rhombohedral MgZrO3 (R-3) | r2SCAN (remark: doubtful) | c-axis lattice thermal conductivity at room temperature: 8.933 W/m·K
tetragonal Sr2Se3 (I41md), P = 3 GPa | r2SCAN (remark: without LO-TO splitting) | highest Γ-point phonon frequency: 259 cm-1
monoclinic CaMnS2O8 (C2/m) | SCAN+rVV10 | total magnetic moment per atom: 0.42 μB per atom
triclinic BeAl2Te3Se (P1) | GLLB-SC | calculated minimum direct band gap: 2.977 eV
tetragonal GaAl2As2Bi (I-4m2) | PBEsol | lowest Γ-point phonon frequency excluding acoustic modes (imaginary reported as negative): 47.54 cm-1
triclinic NSe2O (P-1), P = 0.5 GPa | PET-OMat-S+D3(BJ) (machine-learned potential) | lowest Γ-point phonon frequency excluding acoustic modes (imaginary reported as negative): 37.13 cm-1
tetragonal LaYSn2 (P4/mmm), at the lattice parameters of LaYAl2 | WC | N(E) within ~0.2 eV of E_F: 1.293 states/eV per atom | Fermi-surface average of v_F: 3.128 10⁵ m/s
cubic Ca3AlO (Pm-3m), uniaxial ε_[110] = +1%, ε_⊥ = 0 | LDA | lowest Γ-point phonon frequency excluding acoustic modes (imaginary reported as negative): 144.6 cm-1
tetragonal SrRu2GeAs (I4mm) | r2SCAN+SOC | N(E) within ~0.4 eV of E_F: 0.468 states/eV per atom
tetragonal CsKIn2Pb2 (P4mm) | AM05 | atomic volume: 38.1 Å^3/atom
hexagonal Ag2Zn4AlSi (P-6m2) | HSE06 | N(E) within ~0.2 eV of E_F: 0.261 states/eV per atom
rhombohedral CdO (R3m), ε_[0001] = -1%, uniaxial | PET-OMat-S+D3(BJ) (machine-learned potential) | lowest Γ-point phonon frequency excluding acoustic modes (imaginary reported as negative): 46.26 cm-1
Co2Zn2Ge (P-3m1), -0.8% uniaxial strain along [11-20] | MACE-MPA-0 (machine-learned potential) | lowest Γ-point phonon frequency excluding acoustic modes (imaginary reported as negative): 114.8 cm-1
Ba2MnTeO6 (Fm-3m), -1.5% biaxial strain in the (001) plane | PBEsol+DMFT (remark: not the ground state) | largest screened d-shell local moment in the paramagnetic phase: 4.795 μ_B | largest instantaneous d-shell moment m_inst: 4.816 μ_B
rhombohedral LiNbSe3 (R3c) | PBEsol | atomic volume: 21.5 Å^3/atom
monoclinic NaLi3Zr2Se6 (C2) | DD-r2SCANH | calculated VBM–CBM gap: 2.14 eV
Sc2MnNi2Sn (P-3m1), on the lattice of Sc2MnRu2Sn | PBEsol | N(E) within ~0.2 eV of E_F: 1.003 states/eV per atom | spin polarization around the Fermi energy: -40.29 % | maximum local spin moment: 3.401 μ_B
MgSbAs (I212121) | SevenNet-0 (machine-learned potential) | transverse sound velocity v_t of the polycrystalline aggregate: 1.484 km s⁻¹ | Debye temperature from elastic wave velocities: 164.4 K
Ta2NbAsP2 (Amm2), -2% uniaxial strain along [001] | r2SCAN | N(E) within ~0.2 eV of E_F: 0.152 states/eV per atom | elastic strain energy: 4.690 meV atom⁻¹ | uniaxial tensile stress (negative in compression): -4.480 GPa
orthorhombic HfMoGa (Imma) | PET-MAD-S 1.6 (machine-learned potential) | lowest Γ-point phonon frequency excluding acoustic modes (imaginary reported as negative): 95.96 cm-1
Sr2ZnCdO2S2 (Cm) | r2SCAN | average distance from the S site to its 2 nearest neighbors: 2.503 Å
LiCaN (Pnma) | LDA | calculated VBM–CBM gap: 1.44 eV
δ′-Ti2N (I41/amd), -3% biaxial strain in the (100) plane | r2SCAN | N(E) within ~0.2 eV of E_F: 0.459 states/eV per atom | elastic strain energy: 28.44 meV atom⁻¹ | average in-plane stress (tensile positive): -12.36 GPa
orthorhombic MnInNO (Pmc21), at the lattice parameters of MgInNO | MACE-MPA-0 (machine-learned potential) | lowest Γ-point phonon frequency excluding acoustic modes (imaginary reported as negative): 65.53 cm-1
rhombohedral BiAs3S2Te4 (R3m), at the lattice parameters of BiSb3S2Te4 | rVV10 | lowest Γ-point phonon frequency excluding acoustic modes (imaginary reported as negative): -113.8 cm-1
L21 TiCo2Al, ε_[110] = +1%, uniaxial | r2SCAN (remark: without LO-TO splitting) | highest Γ-point phonon frequency: 353 cm-1
MgLa4Ga (P4/mmm) | r2SCAN | density: 5.717 g/cm³ | avg. NN distance r_NN: 3.324 Å | a: 3.980 Å | unit cell dimension c: 11.91 Å | average distance from the Ga site to its 8 nearest neighbors: 3.244 Å
CaCd2ZnTe4 (R3m) | PBEsol | ΔE_f: -0.58 eV atom⁻¹
rhombohedral MgHg3ZnTe5 (R3m), ε_[11-20] = +1.2%, uniaxial | MACE-MPA-0 (machine-learned potential) (remark: without LO-TO splitting) | highest Γ-point phonon frequency: 245 cm-1
tetragonal HfTiHg (P4/nmm) | PBEsol | bulk elastic modulus: 114 GPa
orthorhombic ZnSnPAs (I212121) | r2SCAN | hole effective mass m_h* harmonically averaged over directions: 0.138 m₀ | highest Γ-point phonon frequency of the simulation cell: 328.2 cm-1
zinc-blende GaSb, ε_biax = +2% in the (001) plane | PBEsol (remark: without LO-TO splitting) | highest Γ-point phonon frequency: 214 cm-1 [experiment: unstrained GaSb (zinc blende, F-43m): highest zone-centre phonon 225.6 cm⁻¹ (Raman scattering)]